Calculated properties

Crystal, Symmetry, Case, measured, Functional, Result
ScIr3B, Pm-3m, compare: mixture, volume = 12.79 Å³/atom (diffraction), PBEsol, volume in PBEsol 13.78 Å³ per atom; formation energy in PBEsol -0.632 eV per atom
Tc2Pt, R-3m, -, -, anisotropic Eliashberg theory in PBEsol, superconducting temperature by anisotropic Eliashberg theory 0.4 K
YCuTe2, P63mc, -, -, "r²SCAN+rVV10, averaged at 300 K", mean hole mass 0.48 mₑ
LaHg2I3, Cmcm, -, -, r²SCAN+rVV10, magnetic moment 0.0 μB per atom
ZrP2S6, P42/m, -, -, "an optimally tuned hybrid (PBE-based, with a spin-orbit correction)", "calculated excess of the least direct gap over the band gap, by the optimally tuned hybrid 0.26 eV"
ZnUO4, Imma, -, -, "r²SCAN, of the electrons alone", birefringence 0.415; refractive index 2.341
HgAl2Se4, Fd-3m, -, -, r²SCAN+rVV10, Fröhlich coupling α of the electrons 0.33; binding of the electrons' large polaron 9.1 meV; static permittivity behind the polarons 15.5; mean energy of the longitudinal polar phonons 27 meV
Zr3S2, P-62m, -, -, r²SCAN, formation energy -1.2 eV per atom
Ba2SnS3F2, Pnma, -, -, r²SCAN, "highest vibration at Γ, without the longitudinal shift 420 cm⁻¹; strongest Raman line between 120 and 400 cm⁻¹ 282 cm⁻¹; scattering efficiency of the strongest Raman line between 120 and 400 cm⁻¹ 476.2 10⁻⁹ per cm and steradian; scattering efficiency of all the Raman lines between 120 and 400 cm⁻¹, longitudinal ones aside 1328.0 10⁻⁹ per cm and steradian; share of the strongest Raman line between 120 and 400 cm⁻¹ in the spectrum's area 33 %"
AcCdSnH, P3m1, -, -, r²SCAN+rVV10, formation energy -0.6 eV per atom
TlInS2, Fd-3m, -, "TlInS2 (C2/c): static permittivity = 16 (single crystal, along c, approximate, weakly dependent on temperature and frequency)", r²SCAN+rVV10, static dielectric constant 30
Sr3WO4F4, P-43m, gap: HSE06, -, the Bethe-Salpeter equation (on r²SCAN's bands), binding energy of the lowest singlet exciton by the Bethe-Salpeter equation 3.088 eV; height of the first bright exciton above the lowest singlet 261 meV; separation of the lowest singlet from the first that isn't dark 261 meV; total oscillator strength of the first bright exciton 0.38 per nm³; best-polarised oscillator strength of the first bright exciton 0.4 per nm³; height of the lowest singlet exciton above the lowest triplet 458.9 meV
K3BaMgSi, P4/nmm, -, -, r²SCAN, share of sunlight that a flat surface absorbs 56 %; plasmonic quality −ε1/ε2 at 633 nm 0.06; reflectance at 633 nm 28 %; transmittance of daylight through a film 10 nm thick 68 %; contrast of the reflectance between polarisations at 633 nm 14 points; mean ε2 of the transitions between bands from 800 to 2500 nm 6.7
CsVO3, Pbcm, -, -, r²SCAN+rVV10, magnetic moment 0.0 μB per atom
Li2BiInS4, P2/c, -, -, r²SCAN, density 4.77 g/cm³; energy above competing phases 53 meV/atom; cohesive energy 3.40 eV/atom
Li2PdH2, I4/mmm, -, -, r²SCAN, phonon-limited resistivity at 300 K along the best direction in r2SCAN 7.42 μΩ cm; ratio of the highest to the lowest resistivity by direction in r2SCAN 18.30; phonon-limited resistivity at 77 K by Ziman's formula in r2SCAN 0.79 μΩ cm; rise of the phonon-limited resistivity with temperature at 300 K in r2SCAN 0.559 % per K; Drude lifetime of the electrons at 300 K in r2SCAN 42.7 fs; plasma energy in r2SCAN 3.25 eV
ReBeB4, R3m, -, -, "the learned potential PET-MAD, at its own relaxed structure and not DFT's", "volume in a learned potential, at its own relaxed structure 8.75 Å³ per atom; formation energy in a learned potential, at its own relaxed structures 0.059 eV per atom; energy above rivals in a learned potential, at its own relaxed structures 340 meV per atom"
BiAsO4, I41/amd, gap: HSE06, -, "the Bethe-Salpeter equation (on r²SCAN's bands, from HSE06's gap)", photon energy of the first bright exciton (counted from HSE06's gap) 4.45 eV
Y2Ti3O9, P-3c1, -, -, HSE06, calculated band gap 4.1 eV
MoTcRh2, P-6m2, -, -, r²SCAN, volume 14 Å³ per atom
Ruddlesden-Popper Ba2SnO4, -, "carriers: electrons, per-atom: 0.1", -, r²SCAN, superconducting temperature with 0.1 electrons per atom in r2SCAN 14.7 K; superconducting temperature by anisotropic theory with 0.1 electrons per atom in r2SCAN 33.7 K; electron-phonon coupling λ with 0.1 electrons per atom in r2SCAN 0.89; logarithmic mean energy of the phonons that couple with 0.1 electrons per atom in r2SCAN 22.7 meV
LaRhP, P63/mmc, -, -, "PBEsol, at 300 K with vibrations", volume at 300 K with vibrations by PBEsol 20.16 Å³ per atom
Ti2Mo, P-3m1, -, -, r²SCAN, cohesive energy 5.07 eV/atom
3R-Nb2CS2, -, -, -, vdW-DF3-opt2, density 5.56 g/cm³; states at Fermi level 0.16 per eV per atom